First-principles data

* VAlO3 (P63/mmc, #194), spins up-down-up-down: DFT (PBEsol) magnetization M 0.0 μB/atom
* RuPt4Ni3 (I4/mmm, #139): BEEF-vdW magnetization M 0.4 μB/atom
* Mn2ZrCSi (Cmcm), spins ferromagnetic: mTASK magnetization M 1.0 μB/atom
* Cr2Pt3Cu (P4/mmm): OFR2 magnetization M 0.3 μB/atom
* MnCo2Al (P4/mmm, #123): AM05+SOC magnetization M 1.0 μB/atom [measured: MnCo2Al (B2/L2_1): saturation moment per atom = 1 μB]
* Zn2VSe4 (I-4): OFR2 magnetization M 0.1 μB/atom
* Ru3Ge (Fm-3m, #225): r2SCAN meta-GGA magnetization M 0.8 μB/atom
* Ba2IrScO6 (P4/mmm, #123), P4/mmm order with 67% unlike pairs: r2SCAN meta-GGA magnetization M 0.2 μB/atom
* SnReS4 (C2/m), at 4 GPa: optB86b-vdW magnetization M 0.0 μB/atom
* Gd2Co2B3C (P1, #1), at 1.5 GPa: HSEsol magnetization M 2.0 μB/atom
* CoAg4Al3 (R3m), spins ferromagnetic: DFT (PBEsol) magnetization M 0.1 μB/atom
* VO (I-4m2, #119): r2SCAN meta-GGA magnetization M 0.0 μB/atom
* RbVBr3 (P63/mmc), +1.5% uniaxial strain along [1-100]: r2SCAN meta-GGA magnetization M 0.6 μB/atom
* Fe5Ge (P-3m1), +0.5% biaxial strain in the (11-20) plane: DFT (PBEsol) magnetization M 1.7 μB/atom
* HfCrRuAl (F-43m, #216), +2.4% biaxial strain in the (111) plane: r2SCAN+SOC magnetization M 0.7 μB/atom
* Fe3Sn2 (R-3m, #166), +1% uniaxial strain along [0001]: r2SCAN meta-GGA magnetization M 1.4 μB/atom [measured: unstrained Fe3Sn2 (R-3m): net moment = 1.18 μB/atom (roughly, at 5 K)]